First-principles data

- PtFe$_3$ (Pm-3n, no. 223), parallel magnetic moments: GGA-PBEsol net spin moment 2.11 μ_B/atom [measured: PtFe3 (Cu3Au (L1_2) type, ordered, Pm-3m): saturation moment per atom 2.2 μB (extrapolated to 0 K, magnetization)]
- Al$_4$GaFe$_5$ (P4/mmm, no. 123): GGA-PBEsol net spin moment 0.35 μ_B/atom
- Sn$_2$Mn$_3$ (Pnma, no. 62), (001) biaxial strain, ε = -0.75%: mTASK net spin moment 2.11 μ_B/atom
- RbFeCl3 (Pm-3m, no. 221), -1.5% uniaxial strain along [001]: SCAN+rVV10 net spin moment 0.00 μ_B/atom
- Fe2CoGe (F-43m), -1% biaxial strain in the (110) plane: r2SCAN meta-GGA net spin moment 1.45 μ_B/atom [measured: unstrained Fe2CoGe (F-43m): saturation moment per atom 1.25 μB (polycrystal, 5 K, SQUID magnetometry at 5 T)]
- Mn$_7$LaO$_{12}$ (Im-3, no. 204): N12 net spin moment 1.33 μ_B/atom [measured: Mn7LaO12 (C2/m): net moment 0.2 μB/atom (a remanent moment, at a low temperature, by magnetisation measurements, on a polycrystal)]
- CoZrLiSi (P-43m, no. 215): r2SCAN meta-GGA net spin moment 0.21 μ_B/atom
- Fe$_8$PtPdCo$_2$ (C2/m, no. 12): optPBE-vdW net spin moment 2.04 μ_B/atom